Calculated properties

C6H11NSe5 (P1) by rVV10 -> volume per atom 12.7 A^3/atom
Ru4AgGa5 intermetallic (P4/mmm) by SG4 -> volume per atom 13.9 A^3/atom
HgZn3S4 (P3m1), +1% biaxial strain in the (0001) plane by Stillinger-Weber (force field) -> volume per atom 21.3 A^3/atom
strontium calcium titanium oxide (SrCaTi4O8) (Amm2) by DFT-PBEsol -> volume per atom 10.8 A^3/atom
Mg2PdAl intermetallic (P4/mmm) by SevenNet-0 (machine-learned potential) -> volume per atom 17.0 A^3/atom
La4SnPbO10 (P2/m) by r²SCAN+rVV10 -> volume per atom 13.8 A^3/atom
SiSe2 (C2/c) by MACE-MPA-0 (machine-learned potential) -> volume per atom 27.7 A^3/atom [expt.: SiSe2 (Ibam): volume 28.28 Å³/atom (diffraction)]
Mn2Co2Al7 intermetallic (C2/m) by BEEF-vdW (remark: doubtful) -> volume per atom 13.6 A^3/atom
MgHf2Ni4Al intermetallic (P-3m1), biaxial ε∥ = +1%, (10-10) plane by DFT-r2SCAN -> volume per atom 14.7 A^3/atom
Au2CdZn (P4/mmm), started as Cmmm by DFT-PBEsol -> volume per atom 17.0 A^3/atom
Fe3PtNi4 intermetallic (Pmmm), +0.5% strain applied along the [100] axis by DFT-PBEsol -> volume per atom 11.5 A^3/atom
Zr2V2CN3 (Cmmm) by MACE-MPA-0 (machine-learned potential) -> volume per atom 10.8 A^3/atom
silver gold calcium oxide (AgAuCaO2) (C2/c) by DFT-r2SCAN -> volume per atom 17.1 A^3/atom
AlB3As4 (R3m), +2% strain applied along the [1-100] axis by DFT-PBEsol -> volume per atom 15.9 A^3/atom
strontium gold antimonide (Sr2AuSb) (Fm-3m) by DFT-HSE06 -> volume per atom 30.9 A^3/atom
Bi2Ir2O7 pyrochlore, biaxial ε∥ = -1.5%, (111) plane by DFT-PBEsol -> volume per atom 12.3 A^3/atom
NbRu2Mg intermetallic (Fm-3m) by DFT-r2SCAN -> volume per atom 15.1 A^3/atom
rubidium gallium hafnium oxide (RbGaHf2O6) (P4/mmm), pressurized to 10 GPa by PET-MAD-S 1.6 (machine-learned potential) -> volume per atom 13.7 A^3/atom
La2Ni4InSi3 (P-4m2), -1.5% uniaxial strain along [100] by DFT-PBEsol -> volume per atom 16.6 A^3/atom
calcium lanthanum lead oxide (CaLa2PbO6) (R-3) by DFT-PBEsol -> volume per atom 15.4 A^3/atom
Ti2MnFeCu2Al2 (P-4m2) by DFT-PBEsol -> volume per atom 12.7 A^3/atom
Si2CN4 (Aea2), +0.5% uniaxial strain along [010] by GFN1-xTB (tight binding) -> volume per atom 14.3 A^3/atom
BaSrCuAsO (Pm), Pm configuration, 64% heteroatomic pairs by SevenNet-0+D3(BJ) (machine-learned potential) -> volume per atom 22.5 A^3/atom
La2Y2Ge2O (I4/mmm) by SevenNet-0 (machine-learned potential) -> volume per atom 24.7 A^3/atom